Computed values

According to MS2, rock-salt CsH (space group Fm-3m) has an elastic tensor component C33 of 23.3 GPa, an elastic tensor component C44 of 5.3 GPa and an elastic tensor component C66 of 5.3 GPa.

When CsYTe3O8 (R-3) is measured, a = 7.377, c = 28.933 Å (298 K, diffraction). According to HSE06+D3, CsYTe₃O₈ (space group R-3) has a cell parameter a of 7.228 Å and a lattice parameter c of 28.629 Å.